First-principles data

formula	symmetry	system	method	remark	result	experiment
delafossite AgAlO2	R-3m	+3% shear strain between [0001] and [11-20]	r2SCAN	without LO-TO splitting	highest phonon wavenumber at q = 0 (without LO–TO splitting) 712 cm^-1	unstrained AgAlO2 (3-layer polytype, R-3m): highest zone-centre phonon = 711 cm⁻¹ (powder, Raman)
trigonal ordered Hf0.5Ti1.5SiC3	P3m1	(0001)-plane biaxial strain: +1.5%, cell clamped out of plane	r2SCAN	-	energy relative to the unstrained structure 7.224 meV atom⁻¹; mean biaxial stress (tension positive) 5.930 GPa	-
monoclinic Cd1 S3 Zn2	Cc	-	PBEsol	-	volume 20.9 Å3/atom	-
trigonal Al2 As2 In1 P1	P3m1	-	PBEsol	-	lowest zone-center optical phonon frequency (negative if imaginary) 46.97 cm^-1; mean phonon thermal conductivity κph at a temperature of 300 K 17.64 W m-1 K-1; κL perpendicular to c at 300 K 20.57 W m-1 K-1; κph ∥ c at 300 K 11.78 W m-1 K-1; Tr(κL)/3 at 300 K with zero isotopic mass variance 17.66 W m-1 K-1	-
CuCd2GaSe4	I-4	-3.6% biaxial strain in the (110) plane, other dimensions held	r2SCAN	-	lowest zone-center optical phonon frequency (negative if imaginary) 35.75 cm^-1	-
monoclinic Al2 O1 S5 Si2	Cm	-	vdW-DF3-opt1	-	E_mix (ref. AlSiO3 and AlSiS3, both P-31m) 63.20 meV atom⁻¹	-
tetragonal Eu1 La1 Po2	P4/mmm	applied [001]–[100] shear of +1.5%	PBEsol+SOC	-	calculated Eg 0.00 eV	-
tetragonal Ge3 La2 Ni4 Zn1	P-4m2	at the lattice parameters of La2Rh4ZnGe3	HSE06	-	calculated Eg 0.00 eV	-
trigonal Al3 As6 Ga2 In1	P3m1	-	PBEsol	-	volume 23.6 Å3/atom	-
triclinic Br2 Cl6 I3 Sb1	P-1	at p = 1.5 GPa	r2SCAN+D4	-	calculated Eg 1.21 eV	-
TiPt5	Cmmm	-	HSE06	-	volume 15.0 Å3/atom	-
orthorhombic ordered BeTe0.75Se0.25	Amm2	-	GW (G₀W₀@HSE06)	-	calculated Eg 3.08 eV	-